Simulation summary

Calculations on Nd3Ni13B2 (P6/mmm) with HSE06+D3 yield a V/N of 12.6 Å³/atom. When Nd3Ni13B2 (P6/mmm) is measured, the volume is 13.14 Å³/atom (diffraction).
With revPBE+D3, we obtain for orthorhombic tin selenide (No. 62) a bulk modulus B0 of 38 GPa. In the lab, it shows a bulk modulus of 31.1 GPa (alpha-SnSe, GeS type, orthorhombic Pnma, synchrotron powder XRD in DAC).
With DFT-PBE, we obtain for almandine (Al2Fe3O12Si3) a spin moment per Fe atom of 3.47 Bohr magnetons.
Calculations on alpha-Cr2Zr with DFT (LDA) yield a modulus of elasticity in shear (isotropic) of 52.7 GPa, an isotropic modulus of elasticity E of 146 GPa, an isotropic Poisson's ratio of 0.382, a single-crystal elastic constant C11 of 272 GPa, a single-crystal elastic constant C12 of 172 GPa and a single-crystal elastic constant C13 of 172 GPa.
With DFT-r2SCAN, we obtain for Li2In2GeSe6 (Cc) a V/N of 26.5 Å³/atom. Experimentally, it has a volume of 25.68 Å³/atom (296 K, diffraction).
Calculations on B20 cobalt monosilicide (No. 198) with PBE+D3 yield a modulus of elasticity in shear (isotropic) of 131 GPa, an isotropic modulus of elasticity E of 332 GPa, an isotropic Poisson's ratio of 0.271, a single-crystal elastic constant C11 of 412 GPa, a single-crystal elastic constant C12 of 156 GPa and a single-crystal elastic constant C13 of 156 GPa. In the lab, it shows a C11 of 345.3 GPa (single crystal, 300 K) and a C12 of 131.3 GPa (single crystal, 300 K).
With DFT-PBEsol, we obtain for rock-salt BaSe (Fm-3m) (on the r2SCAN+rVV10 structure) (remark: on the structure from r²SCAN+rVV10, of the electrons alone, at long wavelengths) a refractive index of 2.33 and an optical birefringence of 0.000. When BaSe (Fm-3m) is measured, the refractive index is 2.268 (B1, at 589 nm).
With r2SCANh, we obtain for half-Heusler NiSbTi a V/N of 17.2 Å³/atom. In the lab, NiSbTi (F-43m) shows a volume of 16.87 Å³/atom (diffraction).
With r2SCAN+rVV10, we obtain for cesium tin iodide (CsSnI3) (No. 62) (remark: it relaxed far from the starting structure) an enthalpy of formation of -1.05 eV atom⁻¹.
With RPBE, we obtain for intermetallic CeSn3 (No. 221) a spin moment per Ce atom of 0.78 Bohr magnetons.
Calculations on α-bismuth tantalate with r2SCANh yield an ε(0) of 53.8. Measurements on BiTaO4 (phase not stated) find a static permittivity of 43.5 (ceramic, at microwave frequency).
Calculations on niobium tin carbide MAX phase (single point on the r2SCAN geometry) with RPA yield a bulk modulus B0 of 178 GPa. Experiment gives it a bulk modulus of 180 GPa (211 MAX phase, hexagonal, powder, 300 K, high-pressure synchrotron XRD in DAC).